| formula | symmetry | case | measured | method | V/N [Å³/atom] |
|---|---|---|---|---|---|
| 24R-ZnS | - | - | ZnS (16-layer polytype, P63mc): volume 19.78 Å³/atom (diffraction) | PBE | 20 |
| tetragonal ZrOS | P-4m2 | - | ZrOS (P213): volume 15.40 Å³/atom (diffraction) | PBEsol | 19 |
| Hg2ZnS2Se | P3m1 | -1% uniaxial strain along [1-100] | - | PET-OMat-S (machine-learned potential) | 26 |
| rhombohedral LiCuBi2S6 | R3 | -1.2% biaxial strain in the (0001) plane | - | PBE | 23 |
| tetragonal TaWRu3Co3 | P4mm | -0.75% biaxial strain in the (001) plane | - | revTPSS | 13 |
| rhombohedral GaLu3O6 | R3 | - | - | PBEsol | 12 |
| monoclinic MgPb3S2Se2 | Cm | - | - | PET-OMAD-S (machine-learned potential) | 25 |
| MoReC2Te2 | P2/m | - | - | PBE | 18 |
| orthorhombic Rb2AuCuO4 | Amm2 | - | - | PBEsol | 21 |
| tetragonal PbSi9 | I-4m2 | - | - | GFN1-xTB (tight binding) | 24 |
| rhombohedral Mg2AlNbO6 | R3 | R3 order with 54% unlike pairs | - | PET-OMat-S (machine-learned potential) | 11 |
| Pt2PdNiSi4 | Pm | - | - | PBE | 15 |
| monoclinic SnSiGeO6 | P2 | - | - | MACE-MPA-0 (machine-learned potential) | 18 |
| monoclinic YSc4InN6 | Cm | -1.5% uniaxial strain along [010] | - | PET-OMAD-S+D3(BJ) (machine-learned potential) | 12 |
| rhombohedral ScB4As5 | R3m | - | - | PET-OMat-S (machine-learned potential) | 16 |
| rhombohedral GeSi3 | R3m | - | - | PET-OMAD-S (machine-learned potential) | 21 |
| rhombohedral InP | R-3m | - | InP (F-43m): volume 25.27 Å³/atom (diffraction) | GFN1-xTB (tight binding) | 28 |
| NiTa2 | Fm-3m | - | NiTa2 (I4/mcm): volume 15.69 Å³/atom (diffraction) | EAM (force field) | 17 |
| monoclinic In2GeSiO7 | Cm | +1.5% biaxial strain in the (100) plane | - | MACE-MPA-0 (machine-learned potential) | 13 |
| orthorhombic PbSnSTe | Pmm2 | +1% biaxial strain in the (001) plane | - | PBE | 33 |
| cubic Ba2HfZrO6 | Fm-3m | - | - | LDA | 14 |
| monoclinic Sr2ZrRuO6 | C2/m | - | - | MACE-MPA-0 (machine-learned potential) | 13 |
| cubic Al2Mn | Fm-3m | - | - | PET-OMat-S (machine-learned potential) | 17 |
| trigonal Al2NP | P3m1 | +1% biaxial strain in the (0001) plane | - | r2SCAN | 15 |
| triclinic Fe4Ta2O9 | P1 | - | - | PBE+U | 12 |
| zinc-blende AlP | - | -1.2% biaxial strain in the (110) plane | - | PBE+D3(BJ) | 20 |
| trigonal LiMgAlF6 | P-31c | - | - | SevenNet-0 (machine-learned potential) | 10 |
| hexagonal close-packed Rh | - | - | Rh (Fm-3m): volume 13.75 Å³/atom (diffraction) | PBEsol | 13 |
| orthorhombic Al3As2Sb | Imm2 | - | - | PBE | 26 |
| rhombohedral Ga3AlO6 | R32 | R32 order with 38% unlike pairs | - | PBEsol | 9 |
| monoclinic CSi2N4 | P21/m | - | - | PBEsol | 9 |
| AuCu2Bi3 | P-3m1 | - | - | PBEsol | 22 |